Calculated properties

formula; space group; system; experiment; theory; remark; result
Cu2BaSi; R-3m; -; -; HSE06; -; "mean density of states in a window of roughly ±0.2 eV centred on EF 0.278 states/eV per atom; mean magnitude of the group velocity on the Fermi surface 6.937 10⁵ m/s; Voigt–Reuss–Hill shear modulus 28.33 GPa; Young's modulus E in the Hill approximation 73.08 GPa; C11 136.1 GPa; C12 41.86 GPa"
Hf2CoCu; Fm-3m; -; -; HLE17; -; "mean density of states in a window of roughly ±0.2 eV centred on EF 0.978 states/eV per atom; mean magnitude of the group velocity on the Fermi surface 2.876 10⁵ m/s"
CdLi2SiSe2STe; Cm; -; -; PBEsol; -; calculated band-gap energy 1.60 eV
hexagonal Mn3Ge; P63/mmc; -2.25% uniaxial strain along [0001]; -; r2SCAN; without LO-TO splitting; highest optical phonon frequency at Γ 274 cm^-1
PtRhTi2Ge2; P-6m2; -; -; PBEsol; -; ΔHf -0.78 eV atom⁻¹
SnBa3S4; Pmm2; under 8 GPa pressure; -; AM05; -; V/N 25.6 Å³ per atom
SrIn2SnO6; R3; -; -; r2SCAN; -; "density ρ 6.504 g/cm^3; average nearest-neighbor distance 2.132 Å; a-axis length 5.619 Å; cell length c 14.90 Å; average distance from the Sr site to its 6 nearest neighbors 2.524 Å"
In2Ba3As3P; C2; under 4 GPa pressure; -; rMGGAC; -; calculated Eg (direct) 1.604 eV
Rh2ZrHfAs2; R3m; -; -; HSE06; -; "calculated Eg (direct) 1.519 eV; harmonic mean of the directional hole effective masses 0.289 m₀"
A-type yttrium oxide; P-3m1; -; Y2O3 (Ia-3): static permittivity = 15 (approximate value); LDA; -; ε(0) 18.0
ZrNbGe2As2; P4mm; -; -; optB88-vdW; without LO-TO splitting; highest optical phonon frequency at Γ 242 cm^-1
Fe4Si3Ge; Im-3m; -; -; vdW-DF2; -; incompressibility 176 GPa
Cu2BaSi2N; I4/mmm; -; -; PBEsol; -; incompressibility 105 GPa
BiAlBa2O6; Fm-3m; -; -; revM06; -; calculated Eg (direct) 3.300 eV
Cu2TeS; Cmc21; -; -; PBEsol; -; incompressibility 59 GPa
CaSrO2; I41/amd; -; -; PET-OMat-S (machine-learned potential); without LO-TO splitting; highest optical phonon frequency at Γ 340 cm^-1
RhRuTa2; Fm-3m; -; -; LDA; doubtful: the cell is unstable against strain in DFT; "C11 133.5 GPa; C12 342.1 GPa; C44 72.69 GPa"
CaAg2; Imma; -3% biaxial strain in the (010) plane; unstrained CaAg2 (Imma): volume = 23.05 Å³/atom (diffraction); LDA; -; V/N 20.8 Å³ per atom
Cd2MgS2Te; I-4m2; -; -; DD-PBE0; -; calculated band-gap energy 2.01 eV
Sc2O2S; P-3m1; -; Sc2O2S (P63/mmc): volume = 13.43 Å³/atom (diffraction); PET-OMat-S+D3(BJ) (machine-learned potential); -; V/N 13.4 Å³ per atom
AgIr2Ru; P3m1; -; -; r2SCAN; -; lowest Γ-point phonon frequency excluding acoustic modes (imaginary reported as negative) 57.81 cm^-1
CoVSi; F-43m; +0.8% isotropic strain within the (001) plane; -; PET-OMat-S (machine-learned potential); without LO-TO splitting; highest optical phonon frequency at Γ 358 cm^-1
Cd5S4Te; I-4; -; -; PBEsol; -; "C13 49.96 GPa; C33 69.19 GPa; C44 24.37 GPa; Voigt-Reuss-Hill Poisson ratio ν_VRH 0.365; longitudinal wave speed cL in a polycrystal 3.904 km s⁻¹; polycrystalline shear wave velocity 1.801 km s⁻¹"
HfZr2N; Immm; same cell size and shape as Zr2TiN; -; r2SCAN; -; electron-phonon resistivity at 300 K 30.1 micro-ohm cm
ZnGeTe2; P3m1; -; -; LDA; -; electron effective mass 0.19 m₀
ScGaMgSe2Te2; C2; same cell size and shape as MgGaAlSe2Te2; -; PBEsol; -; ε(0) 11.6
LuFrSe2; R-3m; -; -; r2SCAN; -; ε(0) 12.3
CuRh2Ta; P4/mmm; -; -; PET-OMat-S (machine-learned potential); -; V/N 14.3 Å³ per atom
Cu2MgS2; P-3m1; -; -; PBEsol+D3; -; V/N 14.7 Å³ per atom
AlBN2; P-4m2; -; -; TPSS; -; V/N 8.1 Å³ per atom
InNi2PdSb; P3m1; under 5 GPa pressure; -; HSE06; without LO-TO splitting; highest optical phonon frequency at Γ 289 cm^-1
Zn4Se3Te; P3m1; -; -; PET-MAD-S 1.6 (machine-learned potential); -; V/N 24.2 Å³ per atom